DFT results

Task: estimate the BEEF-vdW against the same mixture result for Co₃ScC in Pm-3m, no. 221 (compare: mixture).
Answer: BEEF-vdW energy relative to the mixture of competing phases -5 meV per atom

Q: What does r2SCAN give for CaO6 in C2/m?
A: The density ρ is 2.43 g/cm3 and the atomization energy per atom is 3.46 eV/atom.

Q: What does r2SCAN+U give for FeMgLiO₃ in Imm2, no. 44?
A: The maximum local moment m_max is 3.98 Bohr magnetons, the saturation magnetic polarisation Js is 0.00 T and the energy change from FM to the most stable non-FM ordering is -99 meV per magnetic atom.

Q: What does r2SCAN+U give for MnNiAc₂O₆ in I4/m, no. 87?
A: The atomic volume is 12.2 Å³ per atom.

Task: estimate the r2SCAN result for Sr2SiO3Br2 in I4/m.
Answer: atomic volume 19.8 Å³ per atom

Q: What does r2SCAN give for Np₂LuCeO₆ in P1, no. 1?
A: The atomic volume is 14.9 Å³ per atom.

Q: What does r2SCAN+rVV10 give for CaBa₃P₂Cl₂ in Cm, no. 8?
A: The magnetization M is 0.00 μB per atom.

Q: What does PBE give for MgSc in P-6m2, no. 187?
A: The formation energy from the elements is 0.08 eV/atom.

Task: estimate the r2SCAN result for TiFeNiGa in F-43m.
Answer: density ρ 7.71 g/cm3, atomization energy per atom 4.62 eV/atom and total DOS at the Fermi energy 0.426 per eV per atom

Measurements on PuC (NaCl type, Fm-3m) find a formation enthalpy of -45.2 kJ/mol.
Q: What does r2SCAN give for PuC in I4/mmm, no. 139?
A: The formation energy from the elements is -0.09 eV/atom.

Q: What does r2SCAN give for Co₄RbO₈ in I4/m, no. 87 (remark: the magnetic order is undecided)?
A: The magnetization M is 0.00 μB per atom.

When MoNiBa2O6 (Fm-3m) is measured, the volume is 13.03 Å³/atom (diffraction).
Q: What does r2SCAN+U give for double perovskite MoNiBa₂O₆ in Fm-3m, no. 225?
A: The atomic volume is 13.1 Å³ per atom.

In the lab, SiO2 (hexagonal) shows a density of 2650 kg/m³ (298 K). In the lab, SiO2 (phase not stated) shows a cohesive energy of 6.43 eV per atom (heats of formation).
Q: What does r2SCAN give for SiO₂ in P2₁, no. 4?
A: The density ρ is 2.05 g/cm3, the energy relative to the most stable decomposition products is 12 meV per atom and the atomization energy per atom is 6.46 eV/atom.

Task: estimate the PBEsol+DMFT at 1200 K with a fixed double counting result for B2 MnNi in Pm-3m (double counting: fixed, kelvin: 1200).
Answer: smaller of the magnetic-ion shares of the valence and conduction band edge states in DMFT, taken as 0 when no gap exists or a wide band sets it 0.0 %

Q: What does PBE give for MnHg₂Cs₂S₄ in I-4, no. 82?
A: The maximum local moment m_max is 4.00 Bohr magnetons, the saturation magnetic polarisation Js is 0.00 T and the energy change from FM to the most stable non-FM ordering is -18 meV per magnetic atom.

Task: estimate the r2SCAN+rVV10 result for BaCsAsP₆ in P1, no. 1.
Answer: computed Eg 1.90 eV

When PbI2 (P-3m1) is measured, the cohesive energy is 139.7 kcal/mol. When PbI2 (hexagonal, layered, P-3m1) is measured, the density is 6.2 g/cm³.
Q: What does r2SCAN+rVV10 give for PbI₂ in P6₃/mmc, no. 194?
A: The density ρ is 6.11 g/cm3, the energy relative to the most stable decomposition products is 81 meV per atom and the atomization energy per atom is 2.65 eV/atom.

Task: estimate the HSE06 result for Ti₂O₇S in F222, no. 22.
Answer: computed Eg^dir 5.17 eV, density ρ 2.23 g/cm3 and energy relative to the most stable decomposition products 15 meV per atom

Task: estimate the PBE result for Ta₂LiCN₂ in P-3m1, no. 164.
Answer: formation energy from the elements -0.86 eV/atom

Q: What does HSE06 give for BaHgC₂O₆ in R-3, no. 148?
A: The computed Eg is 3.84 eV.

Measurements on Cr2Ba3O8 (hexagonal, R-3m) find a density of 5.25 g/cm³ (298 K).
Q: What does r2SCAN+U give for Cr₂Ba₃O₈ in C2, no. 5?
A: The density ρ is 5.24 g/cm3.

Q: What does r2SCAN give for SnZr₂GeTe₂ in P4/nmm, no. 129?
A: The bulk elastic modulus is 91 GPa.

Task: estimate the r2SCAN+rVV10 result for PtMg₂Br₂ in P-3m1, no. 164.
Answer: atomic volume 22.9 Å³ per atom

Task: estimate the PBE result for Cs2NiVCl6 in I4/mmm.
Answer: formation energy from the elements -1.34 eV/atom